DFT results

When Ag2Te (P21/c) is measured, the volume is 22.56 Å³/atom (297 K, diffraction). We ran PET-OMat-S (machine-learned potential) on beta-Ag₂Te in P2₁/c and found that its volume is 23.5 Å³ per atom.

When Al₂BiSb in P4mm is calculated with LDA, the electronic DOS in a window of about ±0.4 eV centered on the Fermi energy is 0.231 states/eV per atom.

As measured, bulk AlSb (zincblende, F-43m) has a band gap of 1.62 eV. We ran PBEsol+D3(BJ) on the wurtzite AlSb(112̄0) surface in P6₃mc (10.9 Å thick film) and found that its calculated band gap Eg is 1.14 eV.

We ran PBE on the AuIrNi₂(110) surface in Pmmm (4.3 Å thick film) (remark: doubtful) and found that its net magnetic moment μ is 0.69 μB/atom.

When C₂Hf₂NNb₂P in I4/mmm is calculated with r²SCAN, the electronic DOS in a window of about ±0.4 eV centered on the Fermi energy is 0.391 states/eV per atom.

We ran LDA on the AsRu(001) surface in Pnma (9.5 Å thick film) and found that its electron work function is 5.09 eV.

We ran PET-MAD-S 1.6 (machine-learned potential) on ReSi₄Ta in C2/m and found that its isotropic shear modulus μ (Hill approximation) is 155.2 GPa and its Young's modulus E in the Hill approximation is 360.1 GPa.

We ran PBE on a neutral germanium-site vacancy in AsGeNZn in P3m1 (36 atoms/cell) (remark: doubtful: the moment doesn't fit the electron count, so bands are partly filled on this k-mesh) and found that its total spin magnetic moment of the cell is 1.658 μ_B and its largest on-site spin moment is 0.581 μ_B.

We ran r²SCAN on a freestanding sheet of PtS₃SeTa in Pm (1-layer) and found that its electronic DOS in a window of about ±0.2 eV centered on the Fermi energy is 0.634 states/eV per atom.

We ran r²SCAN on Al₂BIn₂P₅ in Cm and found that its minimum atomic pair distance r_min is 1.990 Å.

When Cs2CdSeSO6 in R3m is calculated with LDA, the bulk modulus is 51 GPa.

When the LaO₄Ta(010) surface in P2/c (17.0 Å thick film) is calculated with PBEsol, the electron affinity χ is 2.99 eV.

When the ClKO₃ phase II(112̄0) surface (8.6 Å thick film) is calculated with r²SCAN, the mean nearest-neighbour distance is 1.751 Å, the film thickness measured between the outermost atomic centers is 7.492 Å and the minimum atomic pair distance r_min is 1.489 Å.

We ran PBEsol on the CN₂Nb₂V(001) surface in I4/mmm (20.0 Å thick film) and found that its electron work function is 3.29 eV.

When the AlInO₃(112̄0) surface in R3c (10.3 Å thick film) is calculated with PBEsol+D3, the electron affinity χ is 4.80 eV.

When Ge₂O₈SiZr in P2/m is calculated with PBEsol, the volume is 9.8 Å³ per atom.

When AuPdSn₈ in C222 is calculated with MACE-MPA-0 (machine-learned potential), the isotropic shear modulus μ (Hill approximation) is 9.86 GPa, the Young's modulus E in the Hill approximation is 27.84 GPa, the Poisson's ratio (Hill) is 0.411, the polycrystalline P-wave velocity is 2.824 km s⁻¹, the S-wave velocity of the polycrystalline material is 1.097 km s⁻¹ and the Debye temperature from elastic wave velocities is 126.0 K.

We ran rev-vdW-DF2 on a freestanding sheet of ordered SnS₀.₅Se₀.₅ in P2₁/m (2-layer) and found that its mean nearest-neighbour distance is 2.695 Å, its thickness between the outermost atoms is 19.97 Å and its mean interlayer spacing ⟨d⟩ is 11.48 Å.

When the CoCu(112̄0) surface in P6̄m2 (3.7 Å thick film) is calculated with PBE, the E_surf is 1.93 J/m².

We ran PBE on a germanium substitutional on indium in InO₄Ta in Cmmm (biaxial ε∥ = +2% on (100) ≡ {110}_tet, doping level 1/4) and found that its unit-cell edge length a is 6.725 Å, its unit cell dimension b is 7.239 Å, its c is 3.229 Å, its doped-site bond distance d_avg, averaged over the 6 nearest neighbours is 2.127 Å and its volume change per atom is -0.844 %.

We ran r²SCAN on ordered Mg₀.₅Hg₀.₂₅Zn₀.₂₅O in Amm2 and found that its calculated largest energy gap near the Fermi level is 1.047 eV and its calculated ε(lowest unoccupied) − ε(highest occupied) is 1.047 eV.

When C₂MoSi in P4̄m2 is calculated with PET-OMat-S (machine-learned potential), the volume is 11.7 Å³ per atom.

When a freestanding sheet of ordered Hf₀.₆Zr₀.₄S₁.₈Se₀.₂ in Cm (1-layer) is calculated with LDA (remark: doubtful: it includes the strain energy of another functional's geometry), the E_f is -1.69 eV per atom.

We ran optB88-vdW on the C49 Si₂Ti(001) surface in Cmcm (8.8 Å thick film) (remark: doubtful: it includes the strain energy of another functional's geometry) and found that its E_surf is 1.62 J/m².

When a (111) film of CdF2 (about 10 Å thick, with H for the outermost F) is calculated with HSE06@PBE, the calculated band gap Eg is 3.28 eV.

We ran HSE06@PBE on a (112̄0) slab of AlAs₃GaIn (≈8-Å-thick layer with the outermost As substituted by P, indices in the ordered crystal's lattice basis) and found that its calculated minimum direct band gap is 2.044 eV.

We ran PBE on the BiGaIIn(101̄0) surface in P6₃mc (4.4 Å thick film) and found that its calculated minimum direct band gap is 0.509 eV.

When a phosphorus substitutional on selenium (site 4 of 7) in ordered HfSe₁.₇₅Te₀.₂₅ in Pm (1 out of 14) is calculated with PBE+D3(BJ), the substitution energy E_sub is 1.70 eV.

When a neutral iron-site vacancy in Co₆FePt in P4/mmm (32-atom supercell, elemental reference states) is calculated with SevenNet-0 (machine-learned potential), the ΔEf is 1.36 eV.

We ran PBE on a silicon substitutional on aluminum (site 2 of 3) in Al₃CrO₆ in R3 (1 out of 12) and found that its unit-cell edge length a is 4.877 Å, its c is 13.23 Å, its doped-site bond distance d_avg, averaged over the 6 nearest neighbours is 1.837 Å and its volume change per atom is 0.261 %.

We ran TPSS on FeNiPt in P3m1 ((0001) biaxial strain, ε∥ = -1%) and found that its electronic DOS in a window of about ±0.4 eV centered on the Fermi energy is 0.870 states/eV per atom, its spin polarisation near the Fermi level is -56.84 % and its largest on-site spin moment is 2.973 μ_B.

We ran r2SCAN+D3(BJ) on a freestanding sheet of ordered In₀.₅Ga₀.₅Se in R3m (3-layer) (remark: doubtful) and found that its electron affinity χ is 4.21 eV.